Calculated properties

magnesium cadmium zinc sulfide MgCdZn2S4 in #160, uniaxial [11-20] strain of -3.6% by HSE06 -> computed smallest direct gap 2.663 eV
ordered Ga0.4Al0.6N in #160 by revPBE0 -> computed smallest direct gap 4.961 eV [measured: Ga0.4Al0.6N (alloy, wurtzite, P63mc): band gap 4.72 eV (film, 295 K, optical transmission)]
gallium niobium oxide GaNbO4 in #82 by evGW0@PBEsol -> computed smallest direct gap 7.321 eV
CsCl-type CsI, at p = 2 GPa by HSE06 -> computed smallest direct gap 5.075 eV [measured: CsI (Pm-3m) at ambient pressure: band gap 6.37 eV]
SiO2 in Ima2 by r²SCAN -> computed smallest direct gap 6.694 eV [measured: SiO2 (P42/mnm): optical gap 8.75 eV (single crystal, 290 K, optical absorption threshold)]
ScInS2 in P63/mmc by r²SCAN -> computed smallest direct gap 1.615 eV
sodium lithium beryllium arsenide NaLiBe2As2 in #164 by HSE06 -> computed smallest direct gap 2.560 eV
Ge5Si in #156, uniaxial [0001] strain of +0.8% by HSE06 -> computed smallest direct gap 1.142 eV